First-principles data

PBE predicts that GaInBN3 in No. 156 has an effective mass of electrons of 0.17 m0.
PET-OMAD-S+D3(BJ) (machine-learned potential) gives Ga2SeS in No. 187 a cell volume per atom of 22 Å³/atom.
rigid-ion Morse (force field) gives ZrGeO4 in No. 65 (at 4.5 GPa) a cell volume per atom of 11 Å³/atom. Experimentally, ZrGeO4 (I41/a) at ambient pressure has a volume of 10.41 Å³/atom (diffraction).
rev-vdW-DF2 gives PbZn4Se5 in I4/mmm a near-Fermi-level density of states (DOS, window half-width ≈ 0.2 eV) of 0.200 states/eV per atom.
PBE+U predicts that Mg3FeCoO6 in No. 167 has a magnetic moment of 0.5 μ_B/atom.
r2SCAN gives YAlN2 in No. 123 a C13 of 107.7 GPa, a C33 of 363.9 GPa and a C44 of 159.4 GPa.
PET-OMat-S (machine-learned potential) gives VTaNb2N4 in No. 156 (P3m1 order with 14% unlike pairs) a cell volume per atom of 10 Å³/atom.
PBEsol+D3(BJ) predicts that Na2S in P63/mmc (at 4 GPa) has an effective mass of electrons of 0.25 m0.
PBE predicts that Sr2RuNbO6 in No. 87 has a near-Fermi-level density of states (DOS, window half-width ≈ 0.2 eV) of 0.336 states/eV per atom, a spin polarization around the Fermi energy of -87.73 % and a maximum spin magnetic moment on a single atom of 0.601 Bohr magnetons.
PBE+U gives MgVCrO4 in No. 15 a magnetic moment of 0.0 μ_B/atom.
PBE+U predicts that rhombohedral BiFeO3 (+2% uniaxial strain along [0001]) has a maximum spin magnetic moment on a single atom of 4.128 Bohr magnetons. In the lab, unstrained BiFeO3 (R3c) shows an ordered moment of 3.75 μB (for Fe).
PBEsol predicts that Nb4Sb2O in No. 187 (remark: doubtful) has a near-Fermi-level density of states (DOS, window half-width ≈ 0.2 eV) of 0.306 states/eV per atom.
PBEsol predicts that Ti2N2O in Cmc21 (-2% biaxial strain in the (100) plane) (remark: doubtful) has a direction-averaged hole mass mh (harmonic mean) of 2.033 m0.
PBE+D3(BJ) predicts that InTe in P63/mmc has a K0 of 23 GPa. Experimentally, InTe (I4/mcm) has a bulk modulus of 28.7 GPa (high-pressure diffraction).
r2SCAN gives W7Mo in No. 12 (+2.4% biaxial strain in the (001) plane) (remark: doubtful) an elastic strain energy of 30.12 meV atom⁻¹.
r2SCAN+rVV10 gives trigonal Se (-2.25% uniaxial strain along [11-20], other dimensions held) an elastic strain energy of 1.247 meV atom⁻¹ and a uniaxial normal stress (compression negative) of -0.587 GPa.
SevenNet-0 (machine-learned potential) gives Al5P4As in No. 119 a C44 of 41.33 GPa, a Poisson's ratio (Hill) of 0.328, an empirical-model Hv of 4.956 GPa, a speed of sound (longitudinal, polycrystalline) of 7.016 km/s, a shear sound speed (polycrystalline) of 3.551 km/s and a Debye temperature ΘD from the average sound velocity of 427.6 K.
PET-OMAD-S (machine-learned potential) gives Cu2SeTe in No. 187 a lowest ω_opt(Γ) (< 0 if imaginary) of 94.10 cm-1.
PBE predicts that Sc2Nb2AuAg in No. 2 (P-1 order) has a crystallographic density Dx of 8.210 g/cm^3, a mean NN distance of 2.821 angstrom, a unit-cell parameter a of 6.299 angstrom, a lattice constant b of 6.392 angstrom and a lattice parameter c of 6.967 angstrom.
r2SCAN gives fluorite CdF2 in No. 225 (at 4 GPa) an effective mass of electrons of 0.40 m0. As measured, CdF2 (Fm-3m) at ambient pressure has an electron mass of 0.4 m_e.
LDA gives AlCu2InO4 in No. 12 (remark: doubtful) a direction-averaged hole mass mh (harmonic mean) of 3.092 m0.
TPSS gives CoGa3 in No. 136 a near-Fermi-level density of states (DOS, window half-width ≈ 0.4 eV) of 0.374 states/eV per atom.
PW91 predicts that LaAlO3 in No. 140 (+4.5% shear strain between [110] and [001]) has a calculated lowest direct bandgap of 3.630 eV. Experiment gives unstrained LaAlO3 (R-3c) a band gap of 5.6 eV (single crystal, optical measurement).
optB88-vdW gives WMoSe2Te2 in No. 187 (-1.5% biaxial strain in the (0001) plane) a cell volume per atom of 24 Å³/atom.
PBEsol gives Mg2CdZnSe4 in No. 12 a mean distance between the selenium site and the 6 closest atoms of 2.733 angstrom.
PBEsol gives Ni8Ge3Si in No. 187 a near-Fermi-level density of states (DOS, window half-width ≈ 0.4 eV) of 0.548 states/eV per atom.
r2SCAN predicts that Ti2Zn in No. 139 (on the lattice of Hf2Zn) has a near-Fermi-level density of states (DOS, window half-width ≈ 0.2 eV) of 0.913 states/eV per atom and a ⟨vF⟩ of 2.742 10⁵ m/s.
GFN1-xTB (tight binding) gives SnSi3CGe3 in No. 8 (-0.75% biaxial strain in the (001) plane) an elastic strain energy of 0.889 meV atom⁻¹ and a mean in-plane stress (negative in compression) of -0.956 GPa.
PBEsol predicts that Zr3CN2 in No. 164 has a near-Fermi-level density of states (DOS, window half-width ≈ 0.4 eV) of 0.291 states/eV per atom and an E − E(C2/m order, 44% unlike pairs) of 8.787 meV atom⁻¹.
PBEsol gives TaV2NbSi4 in Pmmm (at 12 GPa) a near-Fermi-level density of states (DOS, window half-width ≈ 0.2 eV) of 0.613 states/eV per atom.
HSE06@PBE predicts that a sheet of Sn2SbPCl2 has a calculated lowest direct bandgap of 1.478 eV.
PBEsol gives BiAlO3 in No. 8 an effective mass of electrons of 0.43 m0.